DFT results

the (110) Al2CS surface [I-42d, #122] (t_film = 10.6 Å) was studied in rMS-RPBEl, where its electron affinity equals 3.5 eV.
Within HSE06, a phosphorus dopant on a nitrogen site (site 6 of 6) in Sc3GaAl2N6 [P3m1, #156] (sublattice concentration 1/18) is found to have a substitution energy of 1.4 eV.
Within EV93, the (100) BaSbO2Cl surface [Cmcm, #63] (t_film = 11.6 Å) is found to have an ionization potential of 4.6 eV.
Within HSE06, the (11-20) SrZrPI surface [R3m, #160] (t_film = 8.1 Å) (remark: doubtful: this k-mesh is coarse for a metal) is found to have an ionization potential of 2.3 eV.
BaCa3Zr2Ti2O12 [R3m] was studied in SevenNet-l3i5 (machine-learned potential), where its volume equals 14 Å³/atom.
Within MS-B86bl, the (100) surface of CSi7 [C2/m] (11.2 Å film) (remark: doubtful: it includes the strain energy of another functional's geometry) is found to have a surface energy of -0.6 J/m2.
Within r2SCAN, the (11-20) Mo2CrRuN4 surface [P3m1, #156] (t_film = 5.6 Å) is found to have a work function of 4.4 eV.
An aluminum dopant on a gallium site (next to 8 Ga, 2 La and 2 Sc) in LaScGa6 [P4/mmm, #123] (sublattice concentration 1/24) was studied in PBEsol, where its density of states within about 0.4 eV of the Fermi level equals 0.443 states/eV per atom.
MgHfPt2Bi2 [Fdd2, #43] was studied in HSE06, where its calculated gap between filled and empty levels equals 0.058 eV.
Li6BiSb [C2/m] was studied in SevenNet-l3i5 (machine-learned potential), where its formation energy equals -0.6 eV/atom.
Within HSE06, a tungsten dopant on a niobium site in Hf3NbMo2N6 [R3, #146] (sublattice concentration 1/4) is found to have a density of states within about 0.4 eV of the Fermi level of 0.182 states/eV per atom.
A neutral Li interstitial in Sc5AlN6 [Cmmm] (24-atom cell) was studied in r2SCAN+rVV10, where its calculated widest gap near the Fermi level equals 0.685 eV and its calculated gap between filled and empty levels equals 0.000 eV.
A sulfur dopant on an oxygen site (site 2 of 2) in MgTa2O6 [P4_2/mnm, #136] (sublattice concentration 1/24) was studied in PBEsol, where its calculated widest gap near the Fermi level equals 2.011 eV and its calculated gap between filled and empty levels equals 2.011 eV. Measurements on MgTa2O6 (P42/mnm) find an optical gap of 4.28 eV (at an unstated temperature, from the absorption edge in transmission, on a single crystal).
Within r2SCAN, a germanium dopant on an antimony site in Hf3Ti7Ga3Sb3 [P-62m, #189] (sublattice concentration 1/6) is found to have a substitution energy of -0.5 eV.
An iron dopant on a rhodium site (site 1 of 2) in NbRh [Pmma, #51] (sublattice concentration 1/12) was studied in r2SCAN, where its density of states within about 0.4 eV of the Fermi level equals 0.887 states/eV per atom.
Within r2SCAN, an ultrathin sheet of GaAlSeS [P-3m1, #164] (layer number N = 1) (remark: doubtful: it includes the strain energy of another functional's geometry) is found to have a formation energy of -0.8 eV/atom.
V3P [Pm-3n, #223] was studied in r2SCAN+SOC, where its density of states within about 0.4 eV of the Fermi level equals 0.733 states/eV per atom.
Within PBEsol, a neutral Ru-on-Ti antisite (site 3 of 3) in Ti3Ta2NbRu6 [P4mm] (24-atom cell) is found to have a density of states within about 0.4 eV of the Fermi level of 0.887 states/eV per atom.
Within PBEsol, the (110) Sr4Mg5La surface [P4/mmm, #123] (t_film = 8.6 Å) is found to have a density of states within about 0.2 eV of the Fermi level of 1.135 states/eV per atom.
the (10-10) ScS surface [P6_3/mmc, #194] (t_film = 9.2 Å) was studied in rev-vdW-DF2, where its work function equals 3.9 eV.
Within SevenNet-l3i5 (machine-learned potential), Ta2Mo [P4/nmm, #129] is found to have a shear modulus (Hill average) of 28.18 GPa, a Young's modulus (Hill average) of 80.81 GPa, an elastic constant C11 of 257.3 GPa, an elastic constant C12 of 183.1 GPa, an elastic constant C13 of 175.0 GPa and an elastic constant C33 of 254.9 GPa.
BaGaAl [P3m1, #156] was studied in r2SCAN, where its density of states within about 0.4 eV of the Fermi level equals 0.578 states/eV per atom.
Within SOGGA11, SrCaRuGa [Pm, #6] is found to have a density of states within about 0.4 eV of the Fermi level of 0.680 states/eV per atom.
Within r2SCAN, LaPtBi [P6_3mc, #186] is found to have a density of states within about 0.2 eV of the Fermi level of 0.280 states/eV per atom.
Within r2SCAN, La4AsPSe2 [C2, #5] is found to have a density of states within about 0.4 eV of the Fermi level of 0.406 states/eV per atom and an energy of mixing from La2AsSe and La2PSe in the C2/c structure of 1.698 meV/atom.
Ag substituting for Sn in TlSnGaF6 [P3] (1 in 6) was studied in r2SCAN+rVV10, where its calculated widest gap near the Fermi level equals 2.573 eV and its calculated gap between filled and empty levels equals 1.220 eV.
Within HSE06+D3, an ultrathin sheet of GaTeSiAs [P3m1, #156] (layer number N = 1) (remark: doubtful) is found to have a calculated band gap of 2.0 eV.
A neutral F vacancy in LiSrCuF6 [P312] (27-atom cell) was studied in TM, where its net spin moment of the cell equals 5.001 μB and its largest spin moment on one atom equals 1.145 μB.
Zr2Ag2In3Sn [Fmmm] was studied in HSE06, where its density of states within about 0.4 eV of the Fermi level equals 0.293 states/eV per atom, its shear modulus (Hill average) equals 48.89 GPa, its Young's modulus (Hill average) equals 125.2 GPa, its energy of mixing from ZrAgIn2 and ZrAgSn2 in the P4/mmm structure equals -24.98 meV/atom, its Poisson's ratio (Hill average) equals 0.281 and its longitudinal speed of sound in a polycrystal equals 4.323 km/s.
Within vdW-DF-C09, the (001) YScIr surface [Pnma, #62] (t_film = 4.3 Å) is found to have a work function of 2.0 eV.
the (101) Ca5Mg4Al surface [P4/mmm, #123] (t_film = 7.6 Å) was studied in MS0 (remark: doubtful: it includes the strain energy of another functional's geometry), where its surface energy equals 0.7 J/m2.
Cs2MgI4 [I4/mmm, #139] was studied in r2SCAN, where its formation energy equals -1.7 eV/atom.